compound	space group	case	functional	result	measured
AlCo2Rh	P4/mmm	-	r2SCAN	E_form -0.3 eV/atom	-
C11b Ge2Mo	-	-	PBEsol+DMFT	maximum dynamically screened moment of a d shell in the paramagnetic state 0.029 Bohr magnetons; largest instantaneous d-electron local moment 1.712 Bohr magnetons; quasiparticle mass enhancement 1.068	-
BeSeTe3Zn3	R3m	-	PBEsol	lowest optical phonon frequency at Γ (imaginary shown as negative) 36.08 1/cm	-
In4Te3	R-3m	-	r2SCAN	volume per atom 31 Å3/atom	In4Te3 (Pnnm): volume 31.62 Å³/atom (diffraction)
GeNi2	P63/mmc	biaxially strained by +1% in the (11-20) plane	HSE06	lowest optical phonon frequency at Γ (imaginary shown as negative) 95.24 1/cm	-
InGa3SbAs3	Pm	-	HSE06	average electron effective mass 0.05 m0	-
Al4NbRh2Ru4Ti	C2/m	-	HSE06	volume per atom 14 Å3/atom	-
Be3Cd3SeTe5	P3m1	-	PET-MAD-S 1.6 (machine-learned potential)	lowest optical phonon frequency at Γ (imaginary shown as negative) 22.27 1/cm	-
AsO4Rb2Tl	Imm2	-	mBEEF	volume per atom 21 Å3/atom	-
Ca2PdRh3	R-3m	keeping the Ca2Rh3Ni lattice	MGGAC	density of states within about 0.2 eV of the Fermi energy 0.600 states/eV per atom	-
Hg2MgS6Zn3	Cm	-	PBEsol	E_form -0.7 eV/atom	-
S7SeTi2W2	P3m1	biaxially strained by -1.5% in the (0001) plane	HSE06+D3(BJ)	calculated VBM–CBM gap 0.0 eV	-